Y12Co6Al [Im-3] was studied in DFT-r2SCAN, where its volume equals 24.1 Å³/atom.
Cu3TaTe2Se2 [Cmm2] was studied in DFT-r2SCAN, where its volume equals 24.6 Å³/atom.
Within DFT-r2SCAN, ScFeCo2 [R-3m] is found to have a volume of 13.6 Å³/atom.
Within r²SCAN+rVV10, K4RuO4 [I4/m] is found to have a volume of 17.6 Å³/atom.
Fe2Si [P-3m1] was studied in DFT-r2SCAN, where its volume equals 10.6 Å³/atom.
Ag2InBS4 [I-4] was studied in DFT-HSE06, where its volume equals 20.3 Å³/atom.
SrPd3O4 [Pm-3n] was studied in DFT-r2SCAN, where its volume equals 12.5 Å³/atom. In experiments on it, the volume is 12.36 Å³/atom (diffraction).
Cd3SbBr2Cl [Pm] was studied in r²SCAN+rVV10, where its volume equals 33.4 Å³/atom.
SrThN2 [R-3m] was studied in DFT-r2SCAN, where its volume equals 18.3 Å³/atom.
Within DFT-r2SCAN, face-centered cubic Co is found to have a volume of 10.8 Å³/atom. When Co (Fm-3m) is measured, the volume is 11.13 Å³/atom (291 K, diffraction).
Within DFT-r2SCAN, Cu2HgGeSeS3 [Cm] is found to have a volume of 20.7 Å³/atom.
Within DFT-r2SCAN, Sm2ReO5 [P4/n] is found to have a volume of 13.4 Å³/atom.